DFT results

DFT-r2SCAN run on trigonal Be2FeH6 (P-31m), nonmagnetic calculation finished: mean atomic volume = 5.5 A^3/atom
DFT-r2SCAN run on MgSiN2 (P41212) finished: mean atomic volume = 10.8 A^3/atom
r2SCAN+rVV10 run on orthorhombic OsF5 (C222_1) finished: mean atomic volume = 13.0 A^3/atom; vs lab value: OsF5 (P21/c): volume 14.18 Å³/atom (diffraction)
DFT-PBE run on cubic Li3B (Fm-3m) finished: mean atomic volume = 11.3 A^3/atom
DFT-HSE06 run on half-Heusler MgLiSb finished: mean atomic volume = 24.2 A^3/atom
r2SCAN+rVV10 run on trigonal Zr2NiS4 (P-3m1) finished: mean atomic volume = 19.1 A^3/atom
DFT-HSE06 run on tetragonal scheelite ReTlO4, nonmagnetic calculation finished: mean atomic volume = 19.5 A^3/atom; vs lab value: ReTlO4 (P21/c): volume 18.22 Å³/atom (diffraction)
r2SCAN+U run on rhombohedral GaNiNaF6 (R3) finished: mean atomic volume = 12.2 A^3/atom